First-principles data

As measured, RbCl (Fm-3m) has a volume of 35.60 Å³/atom (diffraction). With DFT-LDA, we obtain for RbCl [R3m, no. 160] a volume per atom of 32.3 Å3/atom.
Calculations on AlV3 [P63/mmc, no. 194] with PET-OMAD-S (machine-learned potential) yield a volume per atom of 13.6 Å3/atom.
Calculations on CdPb3Se2Te2 [R-3m, no. 166] ((11-20) biaxial strain, ε = +0.75%) with DFT (PBEsol) yield a volume per atom of 29.3 Å3/atom.
With rev-vdW-DF2, we obtain for ZrHf4S9Te [P3m1, no. 156] ((0001) biaxial strain, ε = -0.5%) a volume per atom of 22.7 Å3/atom.